With PBEsol, we obtain for NbRu2Ti (space group Fm-3m) an avg. Fermi velocity v$_{F}$ of 3.170 10⁵ m/s, a Hill-averaged shear modulus G$_{H}$ of 73.94 GPa, a polycrystalline Young's modulus (Hill) of 201.6 GPa, a single-crystal elastic constant C11 of 324.7 GPa, a single-crystal elastic constant C12 of 206.4 GPa and a single-crystal elastic constant C44 of 85.83 GPa.
With MACE-MPA-0+D3(BJ) (machine-learned potential), we obtain for α-MgH2 (space group P42/mnm) (at 7.5 GPa) a V/N of 8.7 Å3/atom. Experiment gives MgH2 (P42/mnm) at ambient pressure a volume of 10.27 Å³/atom (diffraction).
Calculations on hcp Lu ((0001)-plane biaxial strain: +1%) with PBE yield a DOS within ~0.2 eV of E$_{F}$ of 1.716 states/eV per atom, an avg. Fermi velocity v$_{F}$ of 2.947 10⁵ m/s, a strain energy per atom of 1.848 meV atom⁻¹ and an average in-plane normal stress (+ tensile, − compressive) of 1.031 GPa.
With Tersoff (force field), we obtain for GeSi3 (space group P3m1) (+0.8% biaxial strain in the (0001) plane) a strain energy per atom of 1.693 meV atom⁻¹ and an average in-plane normal stress (+ tensile, − compressive) of 1.625 GPa.
With PBEsol, we obtain for YSi$_{2}$ (space group I4/mmm) a V/N of 20.8 Å3/atom. Measurements on YSi2 (P6/mmm) find a volume of 17.71 Å³/atom (diffraction).
With PET-OMat-S (machine-learned potential), we obtain for AlB2-type TiB$_{2}$ a V/N of 8.6 Å3/atom. Measurements on TiB2 (P6/mmm) find a volume of 8.59 Å³/atom (diffraction).
Calculations on NaLi3I4 (space group Pm-3m) with rSCAN yield a conduction-band effective mass of 0.31 m_0.
Calculations on Al$_{3}$P$_{2}$As (space group Imm2) with PET-MAD-S 1.6 (machine-learned potential) yield a lowest optical phonon frequency at Γ (imaginary shown as negative) of 116.5 cm⁻¹, an orientation-averaged phonon thermal conductivity at 300 K of 52.96 W/m-K and a mean κ$_{lat}$ of the monoisotopic crystal at T = 300 K of 52.96 W/m-K.